{"compound": "orthorhombic AgInS2", "method": "GGA-PBEsol", "density [g/cm³]": 4.990, "mean distance to the nearest neighbour [Å]": 2.479, "lattice constant a [Å]": 6.998, "lattice constant b [Å]": 8.173, "lattice constant c [Å]": 6.675, "mean distance from the Ag site to its 4 nearest neighbours [Å]": 2.511, "expt.": "a = 6.997, b = 8.273, c = 6.694 Å (diffraction, on the paper's own axes); AgInS2 (chalcopyrite, I-42d): density = 5 g/cm³ (low-temperature form)"}
{"compound": "TaNb5P6", "space_group": "Cm", "method": "PET-MAD-S 1.6 (machine-learned potential)", "shear modulus (Hill average) [GPa]": 98.38, "Young's modulus (Hill average) [GPa]": 247.2, "Poisson's ratio (Hill average)": 0.257, "longitudinal speed of sound in a polycrystal [km/s]": 6.452, "transverse speed of sound in a polycrystal [km/s]": 3.692, "elastic Debye temperature [K]": 485.3}
{"compound": "SrPbSn2O6", "space_group": "I-42m", "method": "MACE-MPA-0 (machine-learned potential)", "remark": "without LO-TO splitting", "highest zone-center phonon frequency [cm⁻¹]": 671}
{"compound": "WNbO4", "space_group": "Cmmm", "system": "[010] axis strained by -1.5%, remaining dimensions unchanged", "method": "GGA-PBEsol", "calculated band gap [eV]": 0.0}
{"compound": "Mg2Zn3S4Se", "space_group": "R3m", "system": "(0001) biaxial strain, ε = +1.5%", "method": "PET-MAD-S 1.6 (machine-learned potential)", "volume [Å³ per atom]": 22}
{"compound": "ScInO3", "space_group": "P63/mmc", "method": "mBJ", "hole mass (harmonic mean over directions) [m_e]": 1.628}
{"compound": "In5NP3As", "space_group": "P1", "system": "P1-type ordering", "method": "PBE+D3(BJ)", "formation energy [eV per atom]": -0.1}
{"compound": "Sn2GeSi", "space_group": "R3m", "method": "GGA-PBE", "lattice constant a [Å]": 4.310, "lattice constant c [Å]": 21.63, "density [g/cm³]": 4.842, "mean distance to the nearest neighbour [Å]": 2.616, "shortest distance from Ge to its first shell of neighbours [Å]": 2.582, "longest distance from Ge to its first shell of neighbours [Å]": 2.685}
{"compound": "R8 Si", "space_group": "R-3", "method": "LDA", "volume [Å³ per atom]": 17, "expt.": "Si (Fd-3m): volume = 20.02 Å³/atom (298 K, diffraction)"}
{"compound": "InB3P2Sb2", "space_group": "Pm", "method": "MACE-MPA-0 (machine-learned potential)", "formation energy [eV per atom]": 0.2}
{"compound": "PtInAl2", "space_group": "P-3m1", "method": "GGA-PBEsol", "density [g/cm³]": 7.552, "mean distance to the nearest neighbour [Å]": 2.568, "lattice constant a [Å]": 4.149, "lattice constant c [Å]": 5.368, "mean distance from the In site to its 8 nearest neighbours [Å]": 2.951}
{"compound": "Zr6TiTe2", "space_group": "P-62m", "method": "GGA-PBE", "lowest optical phonon at the zone centre (negative if imaginary) [cm⁻¹]": 80.75}
{"compound": "In2SeS", "space_group": "P-3m1", "method": "PBE+D3(BJ)", "bulk modulus [GPa]": 28}
{"compound": "Zr2CN", "space_group": "Imma", "method": "GGA-PBEsol", "formation energy [eV per atom]": -1.5}
{"compound": "Pd2PtCo3O6", "space_group": "C2/m", "system": "(010) biaxial strain, ε = -0.75%", "method": "GGA-PBEsol", "calculated band gap [eV]": 0.0}
{"compound": "Cu3Bi", "space_group": "Fm-3m", "method": "PET-OMat-S (machine-learned potential)", "remark": "doubtful: the cell is unstable against strain in DFT", "elastic constant C11 [GPa]": 74.85, "elastic constant C12 [GPa]": 98.74, "elastic constant C44 [GPa]": -19.33}
{"compound": "BaMnO3", "space_group": "R3m", "system": "biaxially strained by +4.5% in the (0001) plane, cell otherwise fixed", "method": "GGA-PBEsol", "net magnetic moment [μB per atom]": 0.2}
{"compound": "Li2CdZnF6", "space_group": "R3", "system": "(11-20) biaxial strain, ε = -0.5%", "method": "HSE06@PBE", "calculated smallest direct gap [eV]": 6.303}
{"compound": "MnFePtNi", "space_group": "Pmmm", "system": "(100) biaxial strain, ε = -1%", "method": "MACE-MPA-0 (machine-learned potential)", "remark": "not the ground state", "energy relative to the unstrained cell [meV/atom]": 2.343, "mean in-plane stress, positive in tension [GPa]": -2.954}
{"compound": "MgGeO3", "space_group": "R-3", "system": "with the lattice vectors of MgSiO3", "method": "LDA", "mean electron effective mass [electron masses]": 0.40}
{"compound": "Mn6FeNi7", "space_group": "P4/mmm", "system": "-4.5% biaxial strain in the (001) plane", "method": "MEAM (force field)", "volume [Å³ per atom]": 12}
{"compound": "In2GaAl3As6", "space_group": "Cm", "method": "LDA", "formation energy [eV per atom]": -0.4}
{"compound": "K4AgAuSbP", "space_group": "Cm", "method": "SevenNet-0 (machine-learned potential)", "shear modulus (Hill average) [GPa]": 7.42, "Young's modulus (Hill average) [GPa]": 19.42}
{"compound": "Ce2SnPbO6", "space_group": "R3", "system": "(0001) biaxial strain, ε = +1%", "method": "GGA-PBEsol", "strain normal to the (0001) plane [%]": -0.907}